First-principles data

PBEsol run on rock-salt PbSe (Fm-3m), at 1 GPa finished: melting temperature = 1385 K [measured: PbSe (clausthalite, Fm-3m) at ambient pressure: melting point = 1065 °C]
r2SCAN run on rock-salt KCl (Fm-3m) finished: melting temperature = 945.6 K [measured: melting point = 771 °C, or 1044 K (sylvite)]
r2SCAN run on rock-salt BaS (Fm-3m), at 2 GPa finished: melting temperature = 2648 K [measured: BaS (Fm-3m) at ambient pressure: melting point = 2500 K (CRC Handbook value)]